formula  space group  system  measured  theory  remark  result
Ta8Os  R-3  -  -  r2SCAN  -  mean surface energy of the equilibrium shape 2.801 J/m²; flatness of the equilibrium shape 1; elongation of the equilibrium shape 1.01; sphericity of the equilibrium shape 0.95; formation energy of a 5 nm particle 0.226 eV per atom
Nd8Cr7RhO24(201)  P-1  -  -  r²SCAN+U  -  surface energy 1.61 J/m²
NaC5H2O5N3·2H2O  P21/m  -  -  HSE06  -  net magnetic moment 0.00 μB per atom
Cd2SnGeN4  Pmn21  -  -  HSE06  -  calculated band gap 1.00 eV
MgHg4Te5  I-4m2  Na on Hg's site  -  a hydrogen-like model (on r²SCAN's band mass)  a hydrogen-like estimate  defect's deepest level, from the nearer band edge 0.01 eV; dopant acceptor level above the valence-band top 0.01 eV
Pd2Au3In3  P4/mmm  -  -  r²SCAN+rVV10  -  density 13.46 g/cm³; energy above competing phases 46 meV/atom; cohesive energy 3.87 eV/atom; states at Fermi level 0.29 per eV per atom
Nb2InB  P63/mmc  -  -  r²SCAN+rVV10  -  net magnetic moment 0.00 μB per atom
stannite CuZn2InS4  I-42m  P on S's site  -  r²SCAN, against HSE06's band edges  -  defect's deepest level, from the nearer band edge 0.97 eV; defect's acceptor level, above the valence-band top 0.97 eV; defect's classical barrier to capture 0.99 eV; peak energy of the acceptor's emission 0.87 eV
Sm2RuOs3  P63/mmc  -  -  r2SCAN  -  shear modulus 39 GPa; Young's modulus 109 GPa
Ba3LaIn4  P4/mmm  -  -  PBEsol  -  shear modulus 17 GPa; Young's modulus 43 GPa
ScWSi  Pnma  -  -  r2SCAN  -  formation energy -0.57 eV per atom
TiTa2Mo(011)  Immm  -  -  r2SCAN  -  surface energy 2.54 J/m²
RuRh16Pt7  Cm  -  -  r2SCAN  -  volume 14.2 Å³ per atom
A15 Zr3Sn  -  -  -  r2SCAN  -  net magnetic moment 0.25 μB per atom
Mg32Si15C  Im-3m  element: C  -  r²SCAN, harmonic  -  lowest optical phonon at Γ (negative if imaginary) by r2SCAN 76 cm⁻¹; highest phonon at Γ without the LO shift by r2SCAN 357 cm⁻¹; lowest phonon among the waves that double the cell (negative if imaginary) by r2SCAN 73 cm⁻¹; most imaginary phonon (negative, or 0 if there is none) by r2SCAN 0 cm⁻¹; top of the phonon spectrum by r2SCAN 369 cm⁻¹; mean phonon frequency by r2SCAN 233 cm⁻¹
GdSb2  Cmce  -  -  r²SCAN+rVV10  -  density 7.95 g/cm³; energy above competing phases 14 meV/atom; cohesive energy 4.18 eV/atom; states at Fermi level 0.25 per eV per atom
La12Y11InO24(O2)12  Cm  -  -  r2SCAN  -  bulk modulus 141 GPa
Y4TlS2  Cmcm  -  -  r²SCAN+rVV10  -  formation energy -1.54 eV per atom
orthorhombic ZnGeN2  Pna21  spin-paired calculation  ZnGeN2 (Pna21): volume = 11.40 Å³/atom (diffraction)  r²SCANh  -  volume 11.3 Å³ per atom
PdPS  Pbcn  -  -  derived from HSE06, and from the study of doping limits (r²SCAN+rVV10, against HSE06's band edges)  -  span between the two doping limits 2.45 eV
Lu2V2O7  P-1  (01-1) surface, on: cation  -  r²SCAN+U  with the H2O split  adsorption energy of H2O on a metal or metalloid ion -1.43 eV; adsorption energy of CO on a metal or metalloid ion less that of H2O 0.26 eV
Sr2GeO4  I4/mmm  -  -  r²SCAN+U  -  net magnetic moment 0.00 μB per atom
Cu2Cd Laves phase(0001)  P63/mmc  slab: large  -  r2SCAN  -  adsorption energy of S by r2SCAN -1.79 eV
VNi15Sn4  P4/mmm  -  -  r2SCAN  -  net magnetic moment 0.00 μB per atom
ScPt2In2  P-3m1  -  -  r²SCAN+rVV10  -  volume 19.8 Å³ per atom
MgZnSnO4  P4122  -  -  derived from HSE06, and from the study of doping limits (r²SCAN, against HSE06's band edges)  -  span between the two doping limits 2.65 eV
LuNiGa2(010)  Cmcm  -  -  RPBE  on (010), C next to Lu, O to Ga and Lu, at a higher saddle than the lowest, with the bond at 1.64 Å  transition-state energy for splitting CO2 in RPBE -0.22 eV
Fe5AlSi4  R-3m  -  -  r2SCAN  -  calculated band gap 0.00 eV
L10 FePd(101)  P4/mmm  -  -  r2SCAN  on (101), next to Fe and Pd  barrier to splitting adsorbed N2 in r2SCAN 2.46 eV; barrier to splitting gaseous N2 in r2SCAN 2.25 eV; energy of N2's fragments side by side in r2SCAN 1.57 eV; transition-state energy for splitting N2 in r2SCAN 2.246 eV
Zn11GeMo12O48  C2  -  -  r²SCANh  -  volume 10.7 Å³ per atom
Cd  Fm-3m  -  Cd (hcp, P63/mmc): cohesive energy = 1.17 eV per atom; Cd (hexagonal, P63/mmc): density = 8.6 g/cm³  r2SCAN  -  density 8.60 g/cm³; cohesive energy 1.05 eV/atom; states at Fermi level 0.342 per eV per atom
ordered In0.25Ga0.75Se  Pm  -  -  the study of doping limits (r²SCAN+rVV10, against HSE06's band edges)  -  p-type doping limit above the valence-band top -0.58 eV